Simulation summary

Q: What does PBE give for the monoclinic Ni2Cu3 (001) surface (space group C2/m) (film 12.1 angstroms in thickness) (remark: doubtful)?
A: The DOS within ~0.2 eV of EF is 0.938 states/eV per atom.

Task: estimate the LDA result for monoclinic Sc3AlInN5 (space group Cm) (remark: doubtful: it includes the strain energy of another functional's geometry).
Answer: alloy formation enthalpy from the C2/m parent compounds Sc3In2N5 and Sc3Al2N5 26.09 meV/atom

Q: What does r2SCAN give for the tetragonal PbWS4 (001) surface (space group I41/a) (film 7.8 angstroms in thickness) (remark: doubtful: it includes the strain energy of another functional's geometry)?
A: The surface energy γ is 0.1 J/m^2.

Task: estimate the MACE-MPA-0 (machine-learned potential) result for monoclinic AgPtNi2Cd3Sn3 (space group Pm).
Answer: bulk modulus 76 GPa

Task: estimate the PBE result for trigonal HgSb2O6 (space group P-31m).
Answer: a 5.363 angstrom and c lattice constant 5.024 angstrom
As measured, HgSb2O6 (P-31m) has a = 5.27, c = 4.81 Å (PbSb2O6 type).

Task: estimate the WC result for Ta (space group Im-3m).
Answer: DOS within ~0.4 eV of EF 1.313 states/eV per atom

Task: estimate the r²SCAN+D3(BJ)-ATM result for C at the N position (C_N) (site 4 of 4) in monoclinic Hf3Zr3N4O6 (space group Cm) (on 1 of 8 sublattice sites).
Answer: net spin magnetization integrated over the cell 1 μ_B and maximum atom-resolved spin moment 0.436 μ_B

Task: estimate the MACE-MPA-0 (machine-learned potential) result for CdSnAs2 (space group R-3m).
Answer: mean atomic volume 23 Å^3/atom

Q: What does r2SCAN give for monoclinic AlBSbAs (space group Pm)?
A: The E_f is 0.1 eV/atom.

Task: estimate the EAM (force field) result for tetragonal FeCo2Ni (space group I-4m2).
Answer: softest optical mode frequency at q = 0 (negative if unstable) 190.2 cm⁻¹

Task: estimate the LAK result for t-HfO2 (remark: doubtful: it includes the strain energy of another functional's geometry).
Answer: E_f -3.9 eV/atom
In experiments on HfO2 (phase not stated), the formation enthalpy is -1140 kJ/mol (298 K).

Q: What does LDA give for monoclinic GaBAl4N6 (space group Cm)?
A: The me* is 0.33 m_0.

Q: What does LDA give for a neutral Se vacancy (site 2 of 3) in ZrSe3 (space group P21/m) (32-atom cell, Zr-rich) (remark: doubtful: it includes the strain energy of another functional's geometry)?
A: The formation enthalpy is -0.8 eV.

Task: estimate the PET-MAD-S 1.6 (machine-learned potential) result for Sb at the Te position (Sb_Te) (site 4 of 6) in trigonal WMo3Se2Te6 (space group P3m1) (on 1 of 18 sublattice sites) (remark: doubtful: it includes the strain energy of another functional's geometry).
Answer: substitution energy E_sub 0.8 eV

Task: estimate the PBEsol result for the monoclinic NbP2 (100) surface (space group C2/m) (film 3.9 angstroms in thickness).
Answer: average nearest-neighbour interatomic distance 2.312 angstrom, height difference between the highest and lowest nuclei in the film 2.110 angstrom and shortest interatomic contact 2.050 angstrom

Q: What does PBE give for neutral H at an interstitial site (H_i) in triclinic Ga2O3 (space group P-1) (supercell of 30 atoms, under gallium-rich conditions)?
A: The formation enthalpy is 1.1 eV.

Q: What does MACE-MPA-0 (machine-learned potential) give for hexagonal Mg2Co (space group P6222)?
A: The elastic stiffness coefficient c44 is 16.52 GPa and the highest zone-center phonon frequency of the computed cell is 282.3 cm⁻¹.

Task: estimate the PW91 result for the (11-20) surface of B2NP (space group R3m) (10.1 Å film) (remark: doubtful: it includes the strain energy of another functional's geometry).
Answer: surface energy γ 0.4 J/m^2

Task: estimate the PET-OMat-S (machine-learned potential) result for tetragonal Tl2NiSnTe4 (space group I-42m) (remark: doubtful: it relaxed to a cell whose proportions differ from the given one's by over 8%).
Answer: E_f -0.1 eV/atom

Q: What does PBE give for a 2D sheet of ScCl3?
A: The average two-dimensional elastic modulus E2D is 19.20 N/m.

Task: estimate the PBEsol result for zinc blende ScN.
Answer: highest zone-center phonon frequency of the computed cell 610.5 cm⁻¹

Q: What does r²SCANh give for a 2D sheet of orthorhombic InCr3O4Cl4 (space group Pmm2) (1L)?
A: The calculated electronic band gap is 3.0 eV.

Task: estimate the PBE result for the cubic Al (111) surface (space group Fm-3m) (film 7.0 angstroms in thickness).
Answer: work function Φ 3.8 eV
In the lab, it shows a work function of 4.25 eV (fcc, (111) face).

Task: estimate the PBEsol result for a neutral Ge vacancy (site 1 of 3) in SnGe3Si2N8 (space group Pm) (28-atom cell).
Answer: net spin magnetization integrated over the cell 3.999 μ_B and maximum atom-resolved spin moment 0.957 μ_B